Calculated properties

MgZnGa2Al2O8 [Imm2], Ga_Al[0], pure-element reservoirs, 28-atom supercell / DFT (LDA) (remark: doubtful: it includes the strain energy of another functional's geometry) / ΔE_f 3.02 eV
Na5AgAs2S8 [Pm] / PET-OMAD-S (machine-learned potential) / volume 25.4 A^3/atom
Ga3AlSb2As2 [Amm2] / DFT (r2SCAN) / volumetric mass density 5.059 g cm⁻³ / average nearest-neighbor distance 2.529 Å / cell parameter a 4.181 Å / b 8.360 Å / unit cell dimension c 11.82 Å / average nearest-neighbor distance around Sb (CN = 4) 2.622 Å
Ba3CaRh2O9 [P-3m1], C_O (next to 1 Rh), 1 in every 18 substituted / hybrid DFT (HSE06) (remark: doubtful: the cells may be in different spin or electronic states, so their differences needn't come from the stated change) / energy of substitution 4.45 eV
RbUAuTe3 (110) [Cmcm], 4.2 Å thin film / PET-OMat-S (machine-learned potential) / γ_surf 0.39 J/m²
GeS2 [I-42d], Fe_Ge, 1 in every 16 substituted / DFT (LDA) / net magnetic moment of the simulation cell (spin only) 4 Bohr magnetons / maximum site-projected spin moment 2.813 Bohr magnetons
MgTe [R-3m], sheet, 4 layers / HSE06+D3 / cleavage energy 0.17 J/m²
D0c Pt3Al, Sb_Al, 1 in every 8 substituted / OFR2 / DOS within ~0.4 eV of E_F 0.486 states/eV per atom
In2Te [C2/m] / DFT-PBEsol / minimum atomic pair distance r_min 3.040 Å
LiAgGa2S4 [I-4], neutral Ga vacancy (site 2 of 2), 32-atom cell / DFT (r2SCAN) / net magnetic moment of the simulation cell (spin only) 2.999 Bohr magnetons / maximum site-projected spin moment 0.320 Bohr magnetons
Mg3V2O8 [Cmce], P_O (site 1 of 3), 1 in every 16 substituted / DFT (r2SCAN) / energy of substitution 7.37 eV
Cd4ZnTe5 [Cm], V_Cd[0] (site 1 of 4), simulation box of 30 atoms / hybrid DFT (HSE06) / calculated largest spacing between adjacent energy levels near the Fermi level 1.600 eV / calculated electronic gap between occupied and empty levels 0.000 eV; vs measured: undoped Cd4ZnTe5 (alloy, F-43m): band gap = 1.57 eV (300 K, optical transmission cut-on)
Zr3MoC2N2 [P1], neutral Zr-on-Mo antisite, 32-atom cell, from the pure elements / DFT (r2SCAN) / ΔE_f -2.96 eV
Pb2ScTaO6 [Pmm2], Cl_O (site 3 of 5), with 16.7% chlorine / mTASK / net magnetic moment of the simulation cell (spin only) 1 Bohr magnetons / maximum site-projected spin moment 0.190 Bohr magnetons
Ag3AuCd2O8 [P-1] / DFT (r2SCAN) / m_e* 2.86 mₑ
RbMnO2 [P-1] / r2SCAN+rVV10 (remark: not the ground state) / maximum site-projected spin moment 3.337 Bohr magnetons
Ti2SnPtS8 [P3m1], V_S[0] (site 1 of 8), simulation box of 36 atoms / r2SCAN+rVV10 / mean outward relaxation of the nearest neighbours around the defect 0.343 Å / maximum host-atom displacement Δr_max 0.361 Å
ScPdCu2Ni2 [Imm2] / PET-OMat-S (machine-learned potential) / volume 13.3 A^3/atom
Y2AgCu4Ga3 [C222], Si_Ga (4-fold site), 1 in every 9 substituted / DFT (r2SCAN) / energy of substitution 0.01 eV
PdF5 [C2/c] / DFT (LDA) / DOS within ~0.4 eV of E_F 0.901 states/eV per atom
BeZnTe2 (010) [Pna21], 4.1 Å thin film / HLE17 / calculated electronic band gap 3.48 eV
BaOsFeO6 [P312], Os_i[0], simulation box of 27 atoms / DFT (r2SCAN) (remark: doubtful) / maximum host-atom displacement Δr_max 0.766 Å
FePdNi2B2 [Fmm2] / PBEsol+DMFT / maximum long-time d-shell magnetic moment in the paramagnetic phase 1.425 Bohr magnetons / largest instantaneous d-electron local moment 2.171 Bohr magnetons / quasiparticle mass enhancement factor m*/m_b 2.510
SnW3Se8 [P-3m1] / rVV10 / DOS within ~0.4 eV of E_F 0.633 states/eV per atom